| crystal | space group | case | measured | method | remark | result |
|---|---|---|---|---|---|---|
| NbTi2O6 | P-31m | - | - | PBEsol+SOC | - | density of states within about 0.2 eV of the Fermi level 0.676 states/eV per atom; largest spin moment on one atom 0.150 μB; largest orbital moment on one atom, in size 0.016 μB |
| VMo3SSe7 | P3m1 | - | - | r²SCAN | - | net magnetic moment 0.08 μB/atom |
| In4NPSb2 | R3m | - | - | PET-MAD-S 1.6 (machine-learned potential) | - | lowest optical phonon at the zone centre (negative if imaginary) 25.13 cm⁻¹ |
| ScTi3Bi2P2 | P-6m2 | P3m1 ordered phase, 28% dissimilar pairs | - | r²SCAN | - | volume 19.7 Å³/atom |
| Pd2AuSn | Pmmm | in the Pd2CuSn lattice | - | TPSS | - | density of states within about 0.4 eV of the Fermi level 0.465 states/eV per atom |
| KMn2Br7 | Cmmm | - | - | HSE | not the ground state; doubtful | hole mass (harmonic mean over directions) 0.805 m_e |
| AuCd2InSe4 | Cm | - | - | PBEsol+D3(BJ) | - | volume 26.4 Å³/atom |
| InB2N3 | P63/m | - | - | rVV10 | - | calculated smallest direct gap 2.131 eV |
| CaSO3 (calcium sulphite) | P21/c | - | - | MACE-MPA-0 (machine-learned potential) | - | bulk modulus 64 GPa |
| CaAl2S4 (calcium thioaluminate) | I422 | under uniaxial strain of +1.6% in the [100] direction | unstrained CaAl2S4 (Fddd): band gap = 4.83 eV (single crystal, 13 K, optical absorption) | evGW0@r²SCAN | doubtful: the step to a band edge, which was taken from another method's bands, may not hold here | calculated band gap 5.52 eV |
| MoPt2 | Immm | at a pressure of 12 GPa | MoPt2 (Immm): a = 2.765, b = 3.938, c = 8.296 Å (diffraction, on the paper's own axes) | r²SCAN | - | lattice constant a 2.721 Å; lattice constant b 3.912 Å; lattice constant c 8.202 Å; density 18.49 g/cm³; mean distance to the nearest neighbour 2.697 Å; shortest distance from Mo to its first shell of neighbours 2.721 Å |
| RbKCu2H4 | F-43m | - | - | RPA@r²SCAN | - | formation energy -0.10 eV/atom |
| MnPd | P4/mmm | at a pressure of 6 GPa | MnPd (P4/mmm) at ambient pressure: volume = 14.84 Å³/atom (diffraction) | GGA-PBEsol | not the ground state | volume 13.9 Å³/atom |
| Sr2Au3AlGe4 | P-4m2 | under uniaxial strain of +1.6% in the [001] direction | - | SevenNet-0 (machine-learned potential) | - | energy relative to the unstrained cell 0.679 meV/atom; uniaxial stress, positive in tension 0.610 GPa |
| ZnS (zinc(II) sulfide) | I4/m | - | ZnS (sphalerite, F-43m): band gap = 3.6 eV | DD-RSH-CAM | - | calculated smallest direct gap 4.108 eV |
| BiNbO4 (bismuth orthoniobate) | Cmc21 | (001)-plane biaxial strain: -0.75% | - | HSE | - | longest distance from O to its first shell of neighbours 2.302 Å; strain normal to the (001) plane 0.630 % |